r2SCAN+rVV10 predicts that GeSe (P2$_1$3) has a net magnetic moment of 0.00 μB/atom. r2SCAN+rVV10 gives ZnIn$_2$S$_4$ (R3m) a net magnetic moment of 0.00 μB/atom. DFT (r2SCAN) predicts that HfZr2Pd (Cmcm) has a net magnetic moment of 0.00 μB/atom. hybrid DFT (HSE06) gives Li2ScMgSnSb (P3m1) a net magnetic moment of 0.00 μB/atom. r2SCAN0 predicts that Pt$_2$Hf$_3$O$_{10}$ (C2/m) has a net magnetic moment of 0.00 μB/atom. revTPSS gives NaAgSiS$_3$ (Cc) a net magnetic moment of 0.00 μB/atom. DFT (r2SCAN) predicts that Ti2NbCdB4 (P3m1) has a net magnetic moment of 0.00 μB/atom. DFT (r2SCAN) gives As2 Co2 Na1 (I4/mmm, #139) a net magnetic moment of 0.00 μB/atom. r2SCANh predicts that PbTiO$_3$ (Pbam) has a net magnetic moment of 0.00 μB/atom. HSEsol gives NiAs-type MgTe a net magnetic moment of 0.00 μB/atom. DFT-PBEsol gives Ag$_3$TeSe$_2$ (Imm2) a net magnetic moment of 0.00 μB/atom. hybrid DFT (HSE06) predicts that Sr$_6$La$_2$Al$_4$O$_{15}$ (C2) has a net magnetic moment of 0.00 μB/atom. hybrid DFT (HSE06) predicts that NaCa$_3$Mg$_8$P$_7$S (P3m1) has a net magnetic moment of 0.00 μB/atom. r2SCAN+rVV10 gives Ba$_{12}$CoHf$_{10}$NbO$_{36}$ (R3m) a net magnetic moment of 0.00 μB/atom. DFT (r2SCAN) gives CuAl$_2$ (Immm) a net magnetic moment of 0.00 μB/atom. DFT (r2SCAN) gives Sr2CaGe2N2 (P21/m) a net magnetic moment of 0.00 μB/atom. DFT (r2SCAN) predicts that Co$_3$PtGa$_5$ (R3m) has a net magnetic moment of 0.00 μB/atom. r2SCAN+U predicts that LiNi$_2$O$_4$ (P4$_3$32) has a net magnetic moment of 0.00 μB/atom. DFT (r2SCAN) predicts that Lu$_2$Sc$_3$O$_7$ (C2/m) has a net magnetic moment of 0.00 μB/atom. DFT (r2SCAN) predicts that Ti$_4$Be$_5$Si$_3$ (P2/m) has a net magnetic moment of 0.00 μB/atom. DFT (r2SCAN) gives CsHgGaTe$_3$ (C2/c) a net magnetic moment of 0.00 μB/atom. DFT (r2SCAN) predicts that Pb$_9$Mn$_3$O$_{16}$ (P-4n2) has a net magnetic moment of 0.00 μB/atom. HSEsol gives AgNiCoO4 (P21) a net magnetic moment of 0.00 μB/atom. DFT (r2SCAN) gives ZnWN$_2$ (R3m) a net magnetic moment of 0.00 μB/atom. r2SCAN+U gives KCoMn2O6 (C2/m) a net magnetic moment of 0.00 μB/atom. Measurements on Cu2O(SeO3) (P213) find a net moment of 0.143 μB/atom (at 2 K, by SQUID magnetometry, on a single crystal). r2SCAN+U predicts that Cu2O(SeO3) (P213) has a net magnetic moment of 0.14 μB/atom. DFT (r2SCAN) gives Ta$_{12}$C$_7$N (R3) a net magnetic moment of 0.00 μB/atom. DFT (r2SCAN) gives Dy$_2$Ni$_9$Ga$_8$ (R-3m) (remark: 4f moments left out; the magnetic order is undecided) a net magnetic moment of 0.05 μB/atom. DFT-PBEsol predicts that BiAsSe$_2$ (R-3m) has a net magnetic moment of 0.00 μB/atom. r2SCAN+U predicts that TlPbCuSiO$_4$ (P-1) has a net magnetic moment of 0.00 μB/atom. hybrid DFT (HSE06) gives BaY$_4$Ge$_3$Si$_2$O$_{17}$ (P-1) a net magnetic moment of 0.00 μB/atom. DFT (LDA) predicts that Sc3MgC (Pm-3m) (remark: the magnetic order is undecided) has a net magnetic moment of 0.13 μB/atom.